Computed values

Crystal	Symmetry	System	Method	Remark	Computed band-gap energy [eV]	lab value
delta′-NNb	-	-1.5% uniaxial strain along [1-100]	r²SCAN	-	0.0	unstrained NNb (phase not stated): band gap 0 eV (a metal, no gap)
ordered Mg0.5Cd0.5O	R-3m	-	PBE0	-	3.6	-
Sr6Bi3IBr2	C2/m	+3% biaxial strain in the (001) plane	r²SCAN	-	1.2	-
Pb3S3Se2Sn2	R3m	-	r2SCANh+SOC	-	0.2	-
MoNbW8	P-1	-	HSE	-	0.0	-
AlCGaO	Pmm2	-	HSE	-	1.9	-
LiNSTh	R-3m	-	HSE	-	2.8	-
Nb3Ru6Mn2Fe	Immm	-	GGA-PBEsol	-	0.0	-
F8SrY2	C2/m	-0.5% uniaxial strain along [001]	HSE	-	9.4	-
As2SiZn	R3m	at 1.5 GPa	HSE	-	0.0	As2SiZn (I-42d) at ambient pressure: band gap 1.7 eV
YScZnAg	P4mm	-	WC	-	0.0	-
Li3O4Re	I-42m	at 5 GPa	evGW0@r2SCAN	-	2.7	-
MgSiPAs	Cc	-	HSE	-	1.9	-
ScZrIn	P63/mmc	-	HSE	-	0.0	-
CdMgSeTe2Zn	C2	-	GGA-PBEsol	-	1.1	-
AlAu2Pt	I-4m2	-	GGA-PBEsol	-	0.0	-
AuLa3Zn2	P4/mmm	-	HSE	-	0.0	-
GeSi5C2	Pmm2	-	HSE	doubtful	0.2	-
AsCl3F2Fr2O	Cm	-	DD-RSH-CAM	-	6.3	-
Ge4Ni2TaTi	P4mm	at 10 GPa	DFT-LDA	-	0.0	-
CrB-type GeY	-	-2.4% uniaxial strain along [100]	HSE	-	0.0	unstrained GeY (Cmcm): band gap 0 eV (metallic, no gap)
GaNa2S4Sc	I-4	-	GW (G₀W₀@PBEsol)	-	4.6	-
Ge3Si4	R3m	-	HSE12s	-	0.9	-
BaCa2P2	P-3m1	-	r2SCANh	-	2.3	-
Sn8SSe3Te4	R-3m	-	WC	-	0.0	-
N2NaTa	R-3m	-	rSCAN	-	1.6	-
B2FeV	Amm2	at 10 GPa	r²SCAN	-	0.0	-
Cl6CsNb	R-3	at 8 GPa	HSE	-	3.0	-
Ca2N2Y	C2/m	-	r²SCAN	-	0.0	-
BiCsHSc	P3m1	-	SCAN0	-	3.2	-
AlBN2	Cm	at 4.5 GPa	HSE	-	4.3	-
AlCuV	I4mm	-	MS1	-	0.0	-